Q: What does PBE give for an InAlAsSb(11-20) slab [R3m, No. 160] (7.9 Å thick)?
A: The work function is 3.85 eV.

Measurements on In (I4/mmm) find a work function of 4.12 eV.
Task: estimate the PBE+D3(BJ) result for an In(001) slab [I4/mmm, No. 139] (4.3 Å thick).
Answer: work function 3.88 eV

Task: estimate the PBEsol result for O-site P in a sheet of WO₂ (4.17% P doping) (remark: doubtful).
Answer: work function 6.50 eV

Task: estimate the r2SCAN result for the (010) surface of TiIrSi2 [P21/m] (6.0 Å film).
Answer: work function 4.69 eV

Q: What does PW91 give for a TiSi(010) slab [Cmmm, No. 65] (16.5 Å thick)?
A: The work function is 3.61 eV.

Task: estimate the RPBE result for a NiIn₂(101) slab [I4/mcm, No. 140] (10.5 Å thick).
Answer: work function 4.03 eV

Measurements on the (001) surface of Cu (Fm-3m) find a work function of 4.6 eV (single crystal, (001) face).
Task: estimate the r2SCAN result for a fcc Cu(001) slab (9.1 Å thick).
Answer: work function 4.50 eV

Task: estimate the PBE result for a B20 MnGe(001) slab (7.1 Å thick).
Answer: work function 4.33 eV

Q: What does PBE give for a BaSrRh₄Ge₄(010) slab [C2/m, No. 12] (4.2 Å thick)?
A: The work function is 3.68 eV.

Task: estimate the PBE result for a MnRuP₂(010) slab [Pmc2₁, No. 26] (12.2 Å thick).
Answer: work function 4.22 eV

Task: estimate the r2SCAN result for a TaCo₂Al(110) slab [P4/mmm, No. 123] (3.9 Å thick).
Answer: work function 4.42 eV

Task: estimate the AM05 result for a (001) surface slab of CoFe (~8 Å thick ({110} of the parent cubic lattice), outermost Fe replaced by Mn).
Answer: work function 4.58 eV

Task: estimate the PBEsol result for a Li₂Ga(010) slab [Cmcm, No. 63] (18.7 Å thick).
Answer: work function 3.67 eV

Task: estimate the PBE result for a VTaC₂(110) slab [P4/mmm, No. 123] (4.4 Å thick).
Answer: work function 3.55 eV

Task: estimate the LDA result for a (100) surface slab of ThPd₂Si₂ (≈10 Å thick, Pd → Fe substitution at the outermost Pd sites).
Answer: work function 4.47 eV

Q: What does PBEsol give for a Ti₂NbN₃(001) slab [I4/mmm, No. 139] (6.4 Å thick)?
A: The work function is 3.11 eV.

Task: estimate the r2SCAN result for a TiAu₄(110) slab [I4/m, No. 87] (4.6 Å thick).
Answer: work function 4.67 eV

Task: estimate the LDA result for the (11-20) surface of Ti2TaW3 [P3m1] (9.0 Å film).
Answer: work function 4.45 eV

Task: estimate the PBE+D3(BJ) result for a 2D slab of Pt₃Se₄Te₂ [P3m1, No. 156] (1 monolayer) (remark: doubtful).
Answer: work function 5.10 eV

Q: What does WC give for the (111) surface of Rb2OsBr6 [Fm-3m] (17.9 Å film)?
A: The work function is 4.82 eV.

Q: What does AM05 give for a (010) surface slab of NiSi (≈10 Å thick, Ni → Pd substitution at the outermost Ni sites)?
A: The work function is 4.77 eV.

When MoN (phase not stated) is measured, the work function is 5.33 eV (capacitor top electrode material).
Q: What does PBE give for a WC-type MoN(11-20) slab [P-6m2, No. 187] (8.6 Å thick)?
A: The work function is 4.35 eV.

Q: What does r²SCAN+rVV10 give for a 2D slab of TiMoTe₄ [Pmn2₁, No. 31] (1 monolayer) (remark: doubtful)?
A: The work function is 5.16 eV.

Q: What does PBE give for a neutral vacant Cd site in a sheet of CdF₂ (36-atom supercell)?
A: The work function is 8.87 eV.